[B3LYP] wolframite WNiO4 (remark: not the ground state): calculated E_gap = 3.46 eV; vs experiment: band gap 3.0 eV (monoclinic wolframite, powder, 300 K, optical absorption)
[r2SCAN] hafnium molybdenum nitride HfMoN2 in P-6m2, hexagonal: calculated E_gap = 0.00 eV
[PBEsol] TaS2, sheet, +1.5% biaxial strain in its plane: calculated E_gap = 0.00 eV
[PBE+D3(BJ)] α-Ga2O3 in R-3c, at 3 GPa: calculated E_gap = 2.44 eV; vs experiment: Ga2O3 (α, corundum, R-3c) at ambient pressure: band gap 5.1 eV
[RPBE] In3GaAl2N6 in P3m1: calculated E_gap = 0.53 eV
[LDA] scandium aluminum nitride Sc4AlN5 in C2/m, monoclinic, under biaxial strain of +3% in the (010) plane (remark: doubtful: the gap is so narrow that the bands may be crossed or inverted): calculated E_gap = 0.12 eV
[GW (G0W0@PBE)] SrCaHf2O6 in P4/mmm: calculated E_gap = 5.38 eV
[PBE] La-Pd-Cu compound LaPdCu4 in R3m, rhombohedral, at a pressure of 12 GPa: calculated E_gap = 0.00 eV
[PBE] scandium indium nitride Sc3InN4 in C2/m, monoclinic: calculated E_gap = 0.98 eV
[PBE] Ni-W-Mo compound NiWMo2 in Cmm2, orthorhombic, uniaxial strain ∥ [100]: -0.8%: calculated E_gap = 0.00 eV
[rSCAN] Hg4Se3S in P-43m, cubic, under biaxial strain of -2.4% in the (001) plane: calculated E_gap = 0.00 eV
[LDA] hafnium zirconium sulfide Hf4ZrS10, 2D slab, +3% in-plane uniaxial strain perpendicular to the shortest lattice vector: calculated E_gap = 0.99 eV
[PBEsol] indium vanadium germanide InVGe2 in R3m, rhombohedral: calculated E_gap = 0.00 eV
[GW (G0W0@PBE)] strontium cadmium fluoride SrCdF4 in P4/mmm, tetragonal: calculated E_gap = 6.97 eV
[LDA] TiHfSrBaO6 in Pmm2, orthorhombic, under biaxial strain of -1.5% in the (001) plane: calculated E_gap = 2.56 eV
[PBE] rock-salt HgS in Fm-3m, cubic, at a pressure of 4 GPa: calculated E_gap = 0.00 eV; vs experiment: HgS (α (cinnabar, hexagonal), P3121) at ambient pressure: band gap 2.0 eV
[optB88-vdW] magnesium copper oxide Mg3CuO4 in Pm-3m, cubic, under biaxial strain of -0.5% in the (001) plane: calculated E_gap = 0.00 eV
[PBE] scandium gallium zinc oxide ScGaZnO4 in R3m, rhombohedral, uniaxial strain ∥ [11-20]: -4.5%: calculated E_gap = 2.10 eV
[HSE06@PBE] Zn8S7Se in P3m1, trigonal, at a pressure of 5 GPa: calculated E_gap = 3.00 eV
[LDA] α-GeTe in R3m: calculated E_gap = 0.33 eV; vs experiment: optical gap 0.8 eV (crystalline, approximate absorption edge, probably Burstein-shifted above the true gap)
[AM05] ZnSiN2 in P3m1: calculated E_gap = 0.73 eV
[HSE06@PBE] rutile-type SiO2: calculated E_gap = 7.74 eV; vs experiment: optical gap 8.75 eV (single crystal, 290 K, optical absorption threshold)
[LAK] tetragonal TiBaO3: calculated E_gap = 2.33 eV; vs experiment: band gap 3.2 eV (undoped)
[HSE06] GeSc2Te4 in R-3m, rhombohedral: calculated E_gap = 1.26 eV